With r²SCAN, we obtain for AlB4N5 (I-4m2) (-1.5% biaxial strain in the (001) plane) a lattice constant a of 2.605 Å, a lattice constant c of 19.29 Å, a density of 3.560 g/cm³, a mean distance to the nearest neighbour of 1.600 Å, a shortest distance from Al to its first shell of neighbours of 1.802 Å and a longest distance from Al to its first shell of neighbours of 1.802 Å.
Calculations on Ag3Al (I4/mmm) with r²SCAN yield a lattice constant a of 4.037 Å, a lattice constant c of 8.167 Å, a density of 8.750 g/cm³ and a mean distance to the nearest neighbour of 2.854 Å. In experiments on Ag3Al (Mn type (cP20), P4332), the density is 8.7 g/cm³.
With r2SCAN+rVV10, we obtain for AgTlSnCl5F (P1) a lattice constant a of 6.273 Å, a lattice constant b of 6.348 Å, a lattice constant c of 6.489 Å, a density of 4.494 g/cm³, a mean distance to the nearest neighbour of 2.378 Å and a shortest distance from Tl to its first shell of neighbours of 2.615 Å.
Calculations on LuFCl2 (C2/c) (at 16 GPa) with r²SCAN yield a lattice constant a of 8.414 Å, a lattice constant b of 5.207 Å, a lattice constant c of 6.504 Å, a density of 6.680 g/cm³, a mean distance to the nearest neighbour of 2.332 Å and a shortest distance from Cl to its first shell of neighbours of 2.593 Å.
Calculations on KLiPdCl6 (P312) (-1.6% biaxial strain in the (11-20) plane) with r²SCAN yield a lattice constant a of 6.275 Å, a lattice constant c of 6.833 Å, a density of 2.564 g/cm³, a mean distance to the nearest neighbour of 2.435 Å, a shortest distance from Cl to its first shell of neighbours of 2.329 Å and a longest distance from Cl to its first shell of neighbours of 2.546 Å.
With r2SCAN+rVV10, we obtain for PbClBr (P3m1) a lattice constant a of 4.372 Å, a lattice constant c of 5.959 Å, a density of 5.431 g/cm³, a mean distance to the nearest neighbour of 2.954 Å and a mean distance from Br to its 3 nearest neighbours of 3.040 Å.
With GGA-PBEsol, we obtain for Pt3S2Se2Te2 (Cm) a lattice constant a of 19.68 Å, a lattice constant b of 3.780 Å, a lattice constant c of 4.979 Å, a density of 9.530 g/cm³, a mean distance to the nearest neighbour of 2.487 Å and a β of the conventional cell of 91.36 °.
Calculations on Ca2O2Cl3 (C2/m) (-2% uniaxial strain along [100]) with r²SCAN yield a lattice constant a of 12.15 Å, a lattice constant b of 4.061 Å, a density of 2.408 g/cm³ and a mean distance to the nearest neighbour of 2.236 Å.
With HSE, we obtain for In3Al4P4As3 (R3m) (at 2 GPa) a lattice constant a of 4.025 Å, a lattice constant c of 69.22 Å, a density of 4.110 g/cm³, a mean distance to the nearest neighbour of 2.428 Å, a shortest distance from P to its first shell of neighbours of 2.341 Å and a longest distance from P to its first shell of neighbours of 2.541 Å.
With r2SCAN+D3(BJ), we obtain for stibnite Sb2S3 (+4.5% biaxial strain in the (001) plane) a lattice constant a of 11.97 Å, a lattice constant b of 4.010 Å, a lattice constant c of 10.83 Å, a density of 4.340 g/cm³, a mean distance to the nearest neighbour of 2.513 Å and a shortest distance from Sb to its first shell of neighbours of 2.459 Å. In experiments on Sb2S3 (Pnma), a = 11.282, b = 3.83, c = 11.225 Å (diffraction, on the paper's own axes). In experiments on unstrained Sb2S3 (orthorhombic, Pnma), the density is 4.64 g/cm³.
Calculations on wurtzite GaAs (P63mc) (+1.5% biaxial strain in the (11-20) plane) with HSE yield a lattice constant a of 4.045 Å, a lattice constant c of 6.698 Å, a density of 5.119 g/cm³, a mean distance to the nearest neighbour of 2.468 Å, a shortest distance from As to its first shell of neighbours of 2.468 Å and a longest distance from As to its first shell of neighbours of 2.498 Å. Experiment gives unstrained GaAs (F-43m) a density of 5.31 g/cm³ (crystalline). Experiment gives unstrained GaAs (P63mc) a = 3.989, c = 6.564 Å (powder).
With r²SCAN, we obtain for K3GeSe3 (C2/m) (-2.4% biaxial strain in the (010) plane) a lattice constant a of 8.867 Å, a lattice constant b of 13.14 Å, a lattice constant c of 8.270 Å, a density of 3.294 g/cm³, a mean distance to the nearest neighbour of 2.740 Å and a shortest distance from Se to its first shell of neighbours of 2.360 Å. As measured, unstrained K3GeSe3 (phase not stated) has a density of 3.23 g/cm³ (single crystal, directly measured).